Computed values

BiLuPSc (P2/m), 1 + 1 superlattice; GGA-PBE; density of states within about 0.4 eV of the Fermi energy 0.397 states/eV per atom
gallium aluminum antimonide (GaAlSb2) (P3m1); PET-OMat-S (machine-learned potential); V/N 30.2 Å3/atom
tin sulfide (SnS2), 2D sheet, two layers, parallel, S over a deeper S; HSEsol; ionization energy 7.35 eV
intermetallic Mn2FePdNi4 (P-4m2), 1 + 1 superlattice; MACE-MPA-0 (machine-learned potential); Hill shear modulus 78.28 GPa; Young's modulus (Voigt–Reuss–Hill average) 200.1 GPa
AsGa2Sb (P-4m2), 3 + 3 superlattice; PET-OMAD-S (machine-learned potential); incompressibility 55 GPa
sodium copper indium iodide (NaCuIn2I8) (P3m1), 1 + 1 superlattice; HSEsol; maximum local spin moment 0.180 Bohr magnetons
BiSSbTe2, 2D sheet, two layers, parallel, Te over Te; r2SCAN+rVV10 (remark: doubtful); E_vac − E_CBM 5.53 eV
InGaS2, sheet, two layers, parallel, S over S; PBE+D3(BJ); a-axis lattice constant 3.724 Å; mean nearest-neighbor separation 2.445 Å; distance between the outermost atomic planes 13.52 Å; center-to-center interlayer distance 8.570 Å
yttrium scandium nitride (YSc2N3) (P-3m1); GGA-PBEsol; a-axis lattice constant 3.256 Å; c 7.974 Å; volumetric mass density 5.008 g cm⁻³; mean nearest-neighbor separation 2.287 Å; Sc–neighbour distance averaged over the 6 closest atoms 2.272 Å
aluminum antimonide (AlSb) (F-43m); PET-MAD-S 1.6 (machine-learned potential); incompressibility 51 GPa; vs measured: bulk modulus 59.3 GPa (single crystal, 300 K)
Cd2O8SSe (C2/m), 2 + 2 superlattice; GGA-PBE; volumetric mass density 4.418 g cm⁻³; mean nearest-neighbor separation 1.697 Å; a-axis lattice constant 8.526 Å; lattice parameter b 5.559 Å; c 14.71 Å; interaxial angle β in the conventional cell 90.03 degrees
cubic perovskite Br3CsPb; GGA-PBEsol; V/N 40.7 Å3/atom; vs measured: volume 40.45 Å³/atom (diffraction)
ScSbSe2Te, sheet, two layers, parallel, Te over Sb; DFT-LDA (remark: doubtful); work function Φ 3.89 eV
intermetallic FeW (P4/nmm), 2 + 2 superlattice; GGA-PBEsol (remark: not the ground state); orientationally averaged ρλ figure of merit 8.163 10⁻¹⁶ Ω m²; in-plane ρλ product 8.348 10⁻¹⁶ Ω m²; ρ0 × λ (∥ c) 7.817 10⁻¹⁶ Ω m²
copper telluride (Cu3Te2) (P4mm); PBEsol+SOC; density of states within about 0.4 eV of the Fermi energy 0.371 states/eV per atom
SrCaH4 (P4/mmm), 1 + 1 superlattice; r2SCAN+D3(BJ); harmonic mean of the directional hole effective masses 0.321 m0; Hill shear modulus 29.51 GPa; Young's modulus (Voigt–Reuss–Hill average) 71.52 GPa; Poisson's ratio (Voigt–Reuss–Hill average) 0.212; polycrystalline longitudinal sound velocity 5.711 km s⁻¹; isotropic aggregate VS 3.453 km s⁻¹